First-principles data

- body-centered cubic wolfram: OFR2 density of states N(E) averaged over approximately E_F ± 0.2 eV 0.439 states/eV per atom, average electron speed at the Fermi level 8.181 10⁵ m/s, direction-averaged Drude plasma frequency 7.582 eV, ρ × λ (directional average) 8.451 10⁻¹⁶ Ω m²; vs observed: plasma energy = 6.2 eV (295 K, Drude fit); W (Im-3m): product of resistivity and mean free path = 10.1 10⁻¹⁶ Ω m² (film, by Fuchs' model, Fuchs-Sondheimer fit of resistivity against thickness)
- AuSnSb2 in #65: DFT-r2SCAN density of states N(E) averaged over approximately E_F ± 0.2 eV 0.435 states/eV per atom, average electron speed at the Fermi level 9.662 10⁵ m/s
- Y2TiInN in #123, lattice fixed to that of Y2HfInN: DFT-PBEsol density of states N(E) averaged over approximately E_F ± 0.2 eV 0.671 states/eV per atom, spin polarization near the Fermi level 26.10 %, largest single-site spin moment (m_max) 0.604 μB, direction-averaged Drude plasma frequency 2.835 eV, in-plane Drude plasma frequency 2.743 eV, ħω_p,c 3.011 eV
- Ta2VCo2Ru in C2/m: DFT-PBEsol density of states N(E) averaged over approximately E_F ± 0.2 eV 1.040 states/eV per atom, Hill shear modulus 119.5 GPa, E_VRH 311.7 GPa, VRH Poisson's ratio 0.304, longitudinal wave speed c_L in a polycrystal 5.722 km/s, transverse acoustic velocity v_T in polycrystalline form 3.035 km/s
- iron disilicide in #123, -2.4% (001) biaxial strain, out-of-plane dimension fixed: rev-vdW-DF2 density of states N(E) averaged over approximately E_F ± 0.2 eV 0.370 states/eV per atom, average electron speed at the Fermi level 2.744 10⁵ m/s, energy difference ΔE with respect to the unstrained lattice 19.78 meV/atom, average in-plane stress (tensile positive) -11.21 GPa
- LaAuGa2 in #166, +1.5% biaxial strain parallel to (0001): WC density of states N(E) averaged over approximately E_F ± 0.2 eV 0.476 states/eV per atom, average electron speed at the Fermi level 5.470 10⁵ m/s
- Ti2VCN2 in #44: AM05 density of states N(E) averaged over approximately E_F ± 0.2 eV 0.467 states/eV per atom
- RuRhAl2 in Fm-3m: MS1 density of states N(E) averaged over approximately E_F ± 0.2 eV 0.256 states/eV per atom, average electron speed at the Fermi level 9.104 10⁵ m/s
- AlZrZnSn in #47: SOGGA density of states N(E) averaged over approximately E_F ± 0.2 eV 0.453 states/eV per atom, average electron speed at the Fermi level 5.960 10⁵ m/s
- Zr4Mo in #12, lattice fixed to that of Ta4Mo: DFT-PBEsol density of states N(E) averaged over approximately E_F ± 0.2 eV 1.151 states/eV per atom, direction-averaged Drude plasma frequency 5.575 eV, ρ × λ (directional average) 7.601 10⁻¹⁶ Ω m²
- Pt4AgTiCu4 in #47, -4.5% biaxial strain parallel to (100): DFT-PBEsol density of states N(E) averaged over approximately E_F ± 0.2 eV 0.412 states/eV per atom, energy difference ΔE with respect to the unstrained lattice 44.93 meV/atom, average in-plane stress (tensile positive) -10.98 GPa
- SrMg4Sc in #216, [110] axis strained uniaxially by +2.4%: AM05 density of states N(E) averaged over approximately E_F ± 0.2 eV 0.899 states/eV per atom, energy difference ΔE with respect to the unstrained lattice 2.519 meV/atom, σ_uniaxial (tensile > 0) 1.221 GPa
- Re3Se4Te2 in #164: rVV10 density of states N(E) averaged over approximately E_F ± 0.2 eV 0.814 states/eV per atom
- HfZrTi2As2 in I4mm, at 2.5 GPa: rMS-RPBEl density of states N(E) averaged over approximately E_F ± 0.2 eV 0.483 states/eV per atom
- CaIrRuGe2 in #119: DFT-r2SCAN density of states N(E) averaged over approximately E_F ± 0.2 eV 0.458 states/eV per atom
- ordered BaSr0.5Ca0.5Sb in #115: DFT-r2SCAN (remark: doubtful: the average over energy may be far from the value at the Fermi level itself, and can even change the other way) density of states N(E) averaged over approximately E_F ± 0.2 eV 1.568 states/eV per atom